Simulation summary

We ran DFT (PBEsol) on Rh3Sn [Fmmm] and found that its calculated band-gap energy is 0.00 eV.

When In2Al5As4Sb3 [R3m] is calculated with hybrid DFT (HSE06), the calculated band-gap energy is 0.38 eV.

When MgZn4S5 [R-3m] is calculated with hybrid DFT (HSE06), the calculated band-gap energy is 1.19 eV.

When Re2FeAl [Pmmm] is calculated with hybrid DFT (HSE06), the calculated band-gap energy is 0.00 eV.

When ZnCd4S2Se3 [R3m] (+1% biaxial strain parallel to (0001)) is calculated with DD-r2SCANH, the calculated band-gap energy is 1.96 eV.

We ran PBEsol+DMFT on Sr2NiAuN [P4/mmm] and found that its calculated band-gap energy is 0.00 eV.

When Pb3Hf2TiO9 [P3m1] is calculated with WC, the calculated band-gap energy is 2.83 eV.

We ran DFT (r2SCAN) on NaLiAu2Pb2Te4 [P2] (-2% uniaxial strain parallel to [100]) and found that its calculated band-gap energy is 1.11 eV.

In the lab, Sb2O5 (phase not stated) shows a band gap of 3.0 eV (anodic passive film on the metal). When Sb2O5 [C2/c] is calculated with DFT (r2SCAN) (remark: doubtful: two programs disagree under PBEsol), the calculated band-gap energy is 1.36 eV.

When SnMo3S2Se6 [P3m1] is calculated with vdW-DF-cx+SOC, the calculated band-gap energy is 0.00 eV.

When Hf2Nb3N4 [P-3m1] is calculated with hybrid DFT (HSE06), the calculated band-gap energy is 0.00 eV.

When Rb2PbBrI3 [Immm] is calculated with DFT (r2SCAN), the calculated band-gap energy is 2.21 eV.

When AuCu5 [P-62m] is calculated with MS0, the calculated band-gap energy is 0.00 eV.

When Cd2Hg2SSeTe2 [Cmm2] is calculated with hybrid DFT (HSE06), the calculated band-gap energy is 0.58 eV.

When TaPd3 [P63/mmc] is calculated with DFT (PBEsol), the calculated band-gap energy is 0.00 eV.

When Pt2Au3 [R-3m] (-2% biaxial strain in the (0001) plane) is calculated with optB86b-vdW, the calculated band-gap energy is 0.00 eV.

We ran DFT (PBEsol) on Ga3AlPAs3 [P3m1] (+2% biaxial strain parallel to (0001)) and found that its calculated band-gap energy is 0.55 eV.

We ran DFT (r2SCAN) on AlPTeSe3 [P1] and found that its calculated band-gap energy is 1.16 eV.

When In2Ga2As3Sb [P3m1] (at 0.5 GPa) is calculated with DFT (PBEsol), the calculated band-gap energy is 0.00 eV.

We ran hybrid DFT (HSE06) on LiAlTe2O8 [C2/m] (same cell size and shape as LiAlSe2O8) and found that its calculated band-gap energy is 3.15 eV.

We ran r2SCANh on Cu2GaBSe4 [I-4] and found that its calculated band-gap energy is 1.97 eV.

When TiWMoIr [F-43m] is calculated with PBEsol+DMFT, the calculated band-gap energy is 0.00 eV.

We ran PBEsol+SOC on BaMnSn [P4/nmm] and found that its calculated band-gap energy is 0.00 eV.

Measurements on unstrained SnSe (Pnma) find a band gap of 0.88 eV (polycrystal, 95% dense, UV-Vis-NIR reflectance). We ran evGW@r2SCAN on α-SnSe [Pnma] (+0.8% uniaxial strain parallel to [100]) and found that its calculated band-gap energy is 1.04 eV.

When TbSBr [Pmmn] is calculated with hybrid DFT (HSE06) (remark: not the ground state; doubtful), the calculated band-gap energy is 3.65 eV.

When RhPt5 [Cmmm] (-3% biaxial strain parallel to (010)) is calculated with TPSS, the calculated band-gap energy is 0.00 eV.

We ran DSH on ScBrI2 [C2/m] (at 6 GPa) and found that its calculated band-gap energy is 2.56 eV.

We ran TM on NbRuNiCu [Pmmm] and found that its calculated band-gap energy is 0.00 eV.

In the lab, GaAs0.25Sb0.75 (alloy, F-43m) shows a band gap of 0.68 eV (polycrystal, 300 K, optical). We ran hybrid DFT (HSE06) on Ga4AsSb3 [Pmm2] and found that its calculated band-gap energy is 0.69 eV.

We ran HSEsol on CuAgGa2O4 [P2/m] and found that its calculated band-gap energy is 2.01 eV.

When Sr3CdIn2 [P4/mmm] is calculated with DFT (r2SCAN), the calculated band-gap energy is 0.00 eV.

We ran PBEsol0 on InAl2As2Sb [P3m1] and found that its calculated band-gap energy is 1.58 eV.